DFT results

* rhombohedral Mo6Co7 (R-3m), (0001) in-plane biaxial strain of -0.8%: WC DOS within ~0.4 eV of E_F 1.159 states/eV per atom, degree of spin polarisation around E_F -4.35 %, maximum site-projected spin moment 0.871 μ_B
* Sn2SSe3, two-dimensional crystal: HSEsol (remark: doubtful) ionization potential 6.56 eV
* cubic perovskite CaHfO3 (Pm-3m), at 12 GPa: GGA-PBEsol CBM effective mass 0.47 m₀
* trigonal CdZn3S4 (P3m1): GGA-PBEsol volume 20.5 Å³ per atom
* trigonal Mo2SSe3 (P-3m1), (0001) in-plane biaxial strain of +0.8%: GFN1-xTB (tight binding) (remark: doubtful: it relaxed to a cell whose proportions differ from the given one's by over 8%) calculated direct gap E_g,dir 1.058 eV
* ZnTe, under biaxial strain of +2.25% in the (001) plane, other dimensions fixed: GGA-PBEsol mean nearest-neighbour (NN) spacing 2.667 Å, minimum first-shell coordination distance d_min of Zn 2.667 Å, longest center-to-vertex distance in the Zn coordination polyhedron 2.667 Å
* α-GeTe: HSEsol calculated band gap 0.54 eV; vs observed: optical gap = 0.5 eV
* cubic Cu4Mg4AsP3 (P-43m): HSEsol calculated direct gap E_g,dir 1.214 eV
* rhombohedral SnSiGe2 (R3m): HSE (remark: doubtful: it includes the strain energy of another functional's geometry) ΔE relative to the P3m1 ordered structure (17% unlike pairs) 1.389 meV atom⁻¹
* trigonal MgSn3Zn2O6 (P3m1): GGA-PBEsol (remark: doubtful: it includes the strain energy of another functional's geometry) formation energy per atom -1.35 eV/atom
* rock-salt PbTe (Fm-3m): SevenNet-l3i5 (machine-learned potential) volume 35.4 Å³ per atom; vs observed: volume = 33.60 Å³/atom (diffraction)
* hexagonal MnSb, non-spin-polarized: GGA-PBE (remark: doubtful) total energy relative to the ferromagnetically initialized calculation 335.8 meV per Mn atom
* simple cubic Sn: GGA-PBEsol K_0 54 GPa; vs observed: Sn (β, I41/amd): bulk modulus = 55.081 GPa (isothermal)
* delta′-NbN (P63/mmc), started as NiAs type: r²SCAN elastic constant C13 160.6 GPa, elastic constant C33 789.1 GPa, elastic constant C44 264.4 GPa, relative energy vs. the P63/mmc polymorph 181.6 meV atom⁻¹, ν_VRH 0.264, longitudinal sound speed in the polycrystalline material 8.300 km/s; vs observed: NbN (hexagonal epsilon-NbN, P63/mmc): Poisson's ratio = 0.272 (ceramic, 300 K, ultrasonic interferometry), longitudinal speed of sound = 8.77 km/s (ceramic, 300 K, ultrasonic interferometry)
* trigonal In3GaN4 (P3m1): GFN1-xTB (tight binding) K_0 81 GPa
* rock-salt AgCl (Fm-3m): r²SCAN+rVV10 volume 20.8 Å³ per atom; vs observed: volume = 21.33 Å³/atom (diffraction)
* eta-AuSn4 (Ccce), (001) in-plane biaxial strain of -0.75%: GGA-PBEsol volume 24.5 Å³ per atom; vs observed: unstrained AuSn4 (Aea2): volume = 24.84 Å³/atom (diffraction)
* Nb4Te3SSe4, two-dimensional crystal, uniaxial strain ε_xx = +1.6%, x ∥ shortest lattice vector: MACE-MPA-0 (machine-learned potential) E_strained − E_unstrained -0.627 meV atom⁻¹, uniaxial stress (tension positive) 0.202 N/m
* orthorhombic MgScB4 (Pmmm): SevenNet-0 (machine-learned potential) (remark: without LO-TO splitting) top zone-centre optical mode 733 cm-1
* HSnPO3, two-dimensional crystal: GGA-PBEsol calculated band gap 4.04 eV
* orthorhombic LiAlO2 (Cmmm), keeping the LiGaO2 lattice: PBEsol+D3(BJ) calculated direct gap E_g,dir 3.703 eV
* tetragonal SrTiRu2Si2 (P4mm): GGA-PBE calculated band gap 0.00 eV
* Mg2STe (P3m1), +2% biaxial strain in the (0001) plane: HSEsol calculated band gap 2.50 eV
* orthorhombic ScPb2TaO6 (Pmm2), ordered, space group Pmm2, 67% unlike pairs: GGA-PBE (remark: doubtful) harmonic average of the effective mass of holes over crystal directions 0.697 m₀